Calculated properties

compound  symmetry  method  remark  result  observed
Sr2OsO5  C2/c  r²SCAN  -  highest magnetic moment on any atom 0.77 μ_B; saturation magnetization 0.00 T; energy gain of the FM state over the most stable alternative spin configuration -27 meV per magnetic atom  -
LuMn2  Cmcm  r²SCAN  -  highest magnetic moment on any atom 3.59 μ_B; saturation magnetization 1.28 T  -
KNiFeF6  P4mm  r2SCAN+U  -  highest magnetic moment on any atom 3.97 μ_B; saturation magnetization 0.00 T; energy gain of the FM state over the most stable alternative spin configuration -98 meV per magnetic atom  -
As4Fe2MoNa4  P-42m  r2SCAN+rVV10  -  highest magnetic moment on any atom 2.80 μ_B; saturation magnetization 0.00 T; energy gain of the FM state over the most stable alternative spin configuration -85.4 meV per magnetic atom  -
Cu7Gd2  Cmcm  GGA-PBE  -  highest magnetic moment on any atom 7.01 μ_B; saturation magnetization 0.00 T; absolute spin polarisation at the Fermi level 0.0 %; energy gain of the FM state over the most stable alternative spin configuration -5 meV per magnetic atom  -
ThMn2GeC  Cmcm  r²SCAN  -  highest magnetic moment on any atom 2.88 μ_B; saturation magnetization 0.00 T; absolute spin polarisation at the Fermi level 0.0 %; energy gain of the FM state over the most stable alternative spin configuration -235 meV per magnetic atom  -
NiHfWO6  P42nm  r2SCAN+U  the magnetic order is undecided  highest magnetic moment on any atom 1.71 μ_B; saturation magnetization 0.23 T; energy gain of the FM state over the most stable alternative spin configuration 0.0 meV per magnetic atom  -
CoSeBr2  Fdd2  r2SCAN+rVV10  the magnetic order is undecided  highest magnetic moment on any atom 2.01 μ_B; saturation magnetization 0.12 T; energy gain of the FM state over the most stable alternative spin configuration 0.6 meV per magnetic atom  -
CdFeF4  P2/c  r2SCAN+U  -  highest magnetic moment on any atom 3.45 μ_B; saturation magnetization 0.00 T; energy gain of the FM state over the most stable alternative spin configuration -2 meV per magnetic atom  -
brannerite-type CuO6V2  C2/m  r2SCAN+U+rVV10  -  highest magnetic moment on any atom 0.66 μ_B; saturation magnetization 0.00 T; energy gain of the FM state over the most stable alternative spin configuration -8 meV per magnetic atom  CuO6V2 (triclinic, P-1): ordered moment 0.7 μB (for Cu, 0 K, powder neutron diffraction with NMR extrapolation)
FePd2Te2  Ibam  r²SCAN  -  highest magnetic moment on any atom 2.95 μ_B; saturation magnetization 0.30 T; absolute spin polarisation at the Fermi level 17 %; energy gain of the FM state over the most stable alternative spin configuration 4 meV per magnetic atom  -
LiMnO2  I-42d  r2SCAN+U  -  highest magnetic moment on any atom 3.19 μ_B; saturation magnetization 0.00 T; energy gain of the FM state over the most stable alternative spin configuration -38 meV per magnetic atom  LiMnO2 (Pmmn): ordered moment 3.69 μB (for Mn, at 11 K, by neutron diffraction, on a powder)
CoNi2  Pnma  r²SCAN  -  highest magnetic moment on any atom 2.01 μ_B; saturation magnetization 1.22 T; absolute spin polarisation at the Fermi level 59 %; energy gain of the FM state over the most stable alternative spin configuration 95 meV per magnetic atom  -
LiMgIrO4  Imma  r²SCAN  -  highest magnetic moment on any atom 0.82 μ_B; saturation magnetization 0.00 T; energy gain of the FM state over the most stable alternative spin configuration -22 meV per magnetic atom  -
AlSc  P4/mmm  r²SCAN  -  highest magnetic moment on any atom 0.25 μ_B; saturation magnetization 0.00 T; absolute spin polarisation at the Fermi level 0.0 %; energy gain of the FM state over the most stable alternative spin configuration -6 meV per magnetic atom  -
Li6N3Ni  P2  r²SCAN  -  highest magnetic moment on any atom 1.10 μ_B; saturation magnetization 0.00 T; energy gain of the FM state over the most stable alternative spin configuration -1 meV per magnetic atom  -
MnO5Pb4  P2_1/m  r2SCAN+U  -  highest magnetic moment on any atom 4.04 μ_B; saturation magnetization 0.00 T; energy gain of the FM state over the most stable alternative spin configuration -20.1 meV per magnetic atom  -
paraelectric hexagonal MnO3Y  -  r2SCAN+U  -  highest magnetic moment on any atom 3.24 μ_B; saturation magnetization 0.00 T; energy gain of the FM state over the most stable alternative spin configuration -3 meV per magnetic atom  MnO3Y (hexagonal, P63cm): ordered moment 3.24 μB (for Mn, 6 K, neutron powder diffraction), saturation moment per atom 0.04 μB (in a saturating field, average per Mn over oxygen-deficient strained film on Al2O3 with coexisting ferromagnetic and antiferromagnetic regions, SQUID magnetometry)
CuFeLuO4  Cm  r2SCAN+U  -  highest magnetic moment on any atom 3.83 μ_B; saturation magnetization 0.00 T  -
Cs2NiO3  Cmme  r2SCAN+rVV10  -  highest magnetic moment on any atom 1.78 μ_B; saturation magnetization 0.00 T; energy gain of the FM state over the most stable alternative spin configuration -338 meV per magnetic atom  -
K2OsTaO6  P4/mmm  r²SCAN  -  highest magnetic moment on any atom 1.07 μ_B; energy gain of the FM state over the most stable alternative spin configuration -308 meV per magnetic atom  -
FeO  C2/c  HSE  -  highest magnetic moment on any atom 3.39 μ_B; saturation magnetization 0.00 T; energy gain of the FM state over the most stable alternative spin configuration -54 meV per magnetic atom  FeO (Fm-3m): ordered moment 4.03 μB (for Fe, for the composition Fe₀.₉₉O, at 8 K, by neutron diffraction, on a powder)
CuFe2O2F4  P21/c  r2SCAN+rVV10  -  highest magnetic moment on any atom 3.72 μ_B; saturation magnetization 0.00 T; energy gain of the FM state over the most stable alternative spin configuration -126.7 meV per magnetic atom  -
FMnO  P2_1/c  r2SCAN+U  -  highest magnetic moment on any atom 3.28 μ_B; saturation magnetization 0.00 T; energy gain of the FM state over the most stable alternative spin configuration -20 meV per magnetic atom  -
H7LaMgNi4  F-43m  r²SCAN  the magnetic order is undecided  highest magnetic moment on any atom 0.30 μ_B; saturation magnetization 0.00 T; absolute spin polarisation at the Fermi level 0.0 %; energy gain of the FM state over the most stable alternative spin configuration -1 meV per magnetic atom  -
CsFeO2  P4_12_12  GGA-PBE  -  highest magnetic moment on any atom 3.18 μ_B; saturation magnetization 0.00 T; energy gain of the FM state over the most stable alternative spin configuration -693 meV per magnetic atom  CsFeO2 (Pbca): ordered moment 3.9 μB (for Fe, neutron powder diffraction)
Br4Fe2O  C2/m  r2SCAN+rVV10  -  highest magnetic moment on any atom 3.30 μ_B; saturation magnetization 0.00 T; energy gain of the FM state over the most stable alternative spin configuration -322 meV per magnetic atom  -
Co2MnFe2TiO8  C2/m  r2SCAN+U  -  highest magnetic moment on any atom 4.10 μ_B; saturation magnetization 0.08 T; energy gain of the FM state over the most stable alternative spin configuration -78 meV per magnetic atom  -
Ra2FeTaO6  P4/mmm  r2SCAN+U  -  highest magnetic moment on any atom 3.78 μ_B; saturation magnetization 0.00 T; energy gain of the FM state over the most stable alternative spin configuration -265 meV per magnetic atom  -
CsFeMnSe3  C2/m  r2SCAN+rVV10  -  highest magnetic moment on any atom 3.83 μ_B; saturation magnetization 0.00 T; energy gain of the FM state over the most stable alternative spin configuration -426.1 meV per magnetic atom  -
Co16Si7Ta6  Fm-3m  r²SCAN  -  highest magnetic moment on any atom 1.11 μ_B; saturation magnetization 0.00 T; absolute spin polarisation at the Fermi level 0.0 %; energy gain of the FM state over the most stable alternative spin configuration -8 meV per magnetic atom  -
BaHg6U  P-6m2  GGA-PBE  -  highest magnetic moment on any atom 2.76 μ_B; saturation magnetization 0.00 T; absolute spin polarisation at the Fermi level 0.0 %; energy gain of the FM state over the most stable alternative spin configuration -12 meV per magnetic atom  -